DFT results

Calculations on Sn substituting for Ta in D022 TaAl3 [I4/mmm] (1 in 9) with vdW-DF3-opt1 yield a D(E) averaged from about 0.4 eV below to about 0.4 eV above E_F of 0.305 states/eV per atom.
With HSE06, we obtain for lithium incorporated on the nickel sublattice (LiNi) in Pt-Ni-Cu-Al compound Pt3NiCuAl3 [R3] (1 in every 4 substituted) a D(E) averaged from about 0.4 eV below to about 0.4 eV above E_F of 0.333 states/eV per atom.
With vdW-DF2, we obtain for a neutral native antimony interstitial (Sb_i) in In3AsSb2 [Cm] (cell size N_atoms = 24) a D(E) averaged from about 0.4 eV below to about 0.4 eV above E_F of 0.393 states/eV per atom.
With rVV10, we obtain for vanadium incorporated on the tin sublattice (site 2 of 2) in hafnium niobium tin sulfide HfNbSn2S8 [P3m1] (1 in every 6 substituted) a D(E) averaged from about 0.4 eV below to about 0.4 eV above E_F of 0.249 states/eV per atom and a highest spin magnetic moment among all atomic sites of 0.411 Bohr magnetons.
With BEEF-vdW, we obtain for Fe3Ge [Pm-3m] a D(E) averaged from about 0.4 eV below to about 0.4 eV above E_F of 0.851 states/eV per atom and a highest spin magnetic moment among all atomic sites of 2.253 Bohr magnetons. Experimentally, it has an ordered moment of 2.2 μB (for Fe, magnetization and Mossbauer spectroscopy).
With LDA, we obtain for neutral nitrogen at an interstitial site (N_i) in NpSbSe [P4/nmm] (cell size N_atoms = 24) a D(E) averaged from about 0.4 eV below to about 0.4 eV above E_F of 2.062 states/eV per atom, a spin polarisation near the Fermi level of 88.79 %, a M_tot per cell of 28.87 Bohr magnetons and a highest spin magnetic moment among all atomic sites of 3.710 Bohr magnetons.
Calculations on Cm3CdO4 [Pm-3m] with PBEsol (remark: not the ground state; doubtful) yield a D(E) averaged from about 0.4 eV below to about 0.4 eV above E_F of 0.809 states/eV per atom and a spin polarisation near the Fermi level of -67.69 %.
Calculations on niobium incorporated on the germanium sublattice (NbGe) in manganese cobalt germanide Mn2CoGe [F-43m] (1 in every 8 substituted) with r2SCAN yield a D(E) averaged from about 0.4 eV below to about 0.4 eV above E_F of 0.540 states/eV per atom, a spin polarisation near the Fermi level of -34.54 %, a M_tot per cell of 66.49 Bohr magnetons and a highest spin magnetic moment among all atomic sites of 3.786 Bohr magnetons.
Calculations on Zr3IrRhAuZn3 [P3] with LDA yield a D(E) averaged from about 0.4 eV below to about 0.4 eV above E_F of 0.610 states/eV per atom.
Calculations on WSnS4 [Cm] with LDA yield a D(E) averaged from about 0.4 eV below to about 0.4 eV above E_F of 0.414 states/eV per atom.
With AM05, we obtain for W5Si3 [C2/c] a D(E) averaged from about 0.4 eV below to about 0.4 eV above E_F of 0.594 states/eV per atom.
With r2SCAN, we obtain for B substituting for C (site 7 of 7) in Hf2Ta4NbC7 [I4mm] (14.3% B) a D(E) averaged from about 0.4 eV below to about 0.4 eV above E_F of 0.277 states/eV per atom.
With r2SCAN, we obtain for the tantalum niobium chromium carbide Ta2Nb2CrC5 [R-3m] a D(E) averaged from about 0.4 eV below to about 0.4 eV above E_F of 0.293 states/eV per atom, a spin polarisation near the Fermi level of -0.16 % and a highest spin magnetic moment among all atomic sites of 2.264 Bohr magnetons.
With HSE06, we obtain for silicon incorporated on the germanium sublattice (SiGe) in calcium iridium indium germanide Ca3IrIn3Ge2 [P31m] (1 in every 6 substituted) a D(E) averaged from about 0.4 eV below to about 0.4 eV above E_F of 0.430 states/eV per atom.
With PBEsol, we obtain for a neutral Nb vacancy (next to 1 Al, 12 Co and 3 Nb) in Nb3Co8Al [P3m1] (36-atom cell) a D(E) averaged from about 0.4 eV below to about 0.4 eV above E_F of 1.327 states/eV per atom, a spin polarisation near the Fermi level of -13.16 %, a M_tot per cell of 11.7 Bohr magnetons and a highest spin magnetic moment among all atomic sites of 0.683 Bohr magnetons.
Calculations on cadmium incorporated on the nickel sublattice (CdNi) in Ni-Sn compound Ni3Sn [P63/mmc] (1 in every 18 substituted) with vdW-DF3-opt2 yield a D(E) averaged from about 0.4 eV below to about 0.4 eV above E_F of 0.741 states/eV per atom.
Calculations on a neutral Zn-on-Au antisite in Au4Zn3In [P4/mmm] (32-atom cell) with r2SCAN+SOC yield a D(E) averaged from about 0.4 eV below to about 0.4 eV above E_F of 0.230 states/eV per atom.
With OFR2, we obtain for a neutral Pt vacancy (next to 5 Al and 3 Ni) in Pt2NiAl3 [R3m] (24-atom cell) a D(E) averaged from about 0.4 eV below to about 0.4 eV above E_F of 0.548 states/eV per atom.
Calculations on the Mg-La-Al compound MgLa2Al7 [P-4m2] with WC yield a D(E) averaged from about 0.4 eV below to about 0.4 eV above E_F of 0.467 states/eV per atom.
Calculations on chromium incorporated on the molybdenum sublattice (CrMo) (site 1 of 3) in Ta2Mo3C2N3 [P3m1] (1 in every 12 substituted) with MS-B86bl yield a D(E) averaged from about 0.4 eV below to about 0.4 eV above E_F of 0.241 states/eV per atom.
With HSE06, we obtain for TiTaC [R3m] a D(E) averaged from about 0.4 eV below to about 0.4 eV above E_F of 0.445 states/eV per atom.
With PBEsol, we obtain for indium incorporated on the aluminum sublattice (InAl) (site 2 of 2) in Mg-Zr-Al compound MgZr12Al3 [P4/mmm] (1 in every 6 substituted) a D(E) averaged from about 0.4 eV below to about 0.4 eV above E_F of 0.892 states/eV per atom.
Calculations on the magnesium ruthenium oxide Mg3RuO6 [R-3] with r2SCAN+rVV10 yield a D(E) averaged from about 0.4 eV below to about 0.4 eV above E_F of 0.288 states/eV per atom, a spin polarisation near the Fermi level of 98.61 % and a highest spin magnetic moment among all atomic sites of 1.401 Bohr magnetons.
With N12, we obtain for a neutral tantalum vacancy defect (VTa) in Ti-Ta-Ru compound TiTaRu6 [P4/mmm] (cell size N_atoms = 32) a D(E) averaged from about 0.4 eV below to about 0.4 eV above E_F of 1.294 states/eV per atom.
With r2SCAN+SOC, we obtain for a neutral native nitrogen interstitial (N_i) in ordered Ta0.6Nb0.4N [P-6m2] (cell size N_atoms = 40) a D(E) averaged from about 0.4 eV below to about 0.4 eV above E_F of 0.106 states/eV per atom.
Calculations on copper incorporated on the nickel sublattice (CuNi) in Ru-Co-Ni-Al compound RuCo2NiAl4 [C2] (1 in every 4 substituted) with r2SCAN yield a D(E) averaged from about 0.4 eV below to about 0.4 eV above E_F of 0.303 states/eV per atom.
Calculations on the La-Co-Al compound LaCoAl [Pbcm] with PBEsol yield a D(E) averaged from about 0.4 eV below to about 0.4 eV above E_F of 0.773 states/eV per atom.
Calculations on cobalt incorporated on the nickel sublattice (CoNi) (next to 8 Ni and 4 Pt) in Fe-Pt-Ni compound FePt3Ni12 [Fmmm] (1 in every 24 substituted) with r2SCAN yield a D(E) averaged from about 0.4 eV below to about 0.4 eV above E_F of 0.935 states/eV per atom, a spin polarisation near the Fermi level of -67.64 %, a M_tot per cell of 28.5 Bohr magnetons and a highest spin magnetic moment among all atomic sites of 3.260 Bohr magnetons.
Calculations on Ga substituting for Si in TbNi2Si2 [I4/mmm] (1 in 10) with r2SCAN yield a D(E) averaged from about 0.4 eV below to about 0.4 eV above E_F of 0.738 states/eV per atom, a spin polarisation near the Fermi level of -28.58 %, a M_tot per cell of 32.18 Bohr magnetons and a highest spin magnetic moment among all atomic sites of 6.096 Bohr magnetons.
With LDA, we obtain for the zirconium tungsten molybdenum sulfide ZrWMo2S8 [P-6m2] a D(E) averaged from about 0.4 eV below to about 0.4 eV above E_F of 0.147 states/eV per atom.
Calculations on nickel incorporated on the cobalt sublattice (NiCo) in Y-Ru-Co compound Y2RuCo [P4/mmm] (1 in every 8 substituted) with r2SCAN (remark: doubtful: the cells may be in different spin or electronic states, so their differences needn't come from the stated change) yield a D(E) averaged from about 0.4 eV below to about 0.4 eV above E_F of 0.692 states/eV per atom and a M_tot per cell of 4.375 Bohr magnetons.
Calculations on bromine incorporated on the selenium sublattice (BrSe) (next to 3 Pt) in platinum nickel selenide Pt3NiSe8 [R-3m] (1 in every 32 substituted) with LDA yield a D(E) averaged from about 0.4 eV below to about 0.4 eV above E_F of 0.298 states/eV per atom.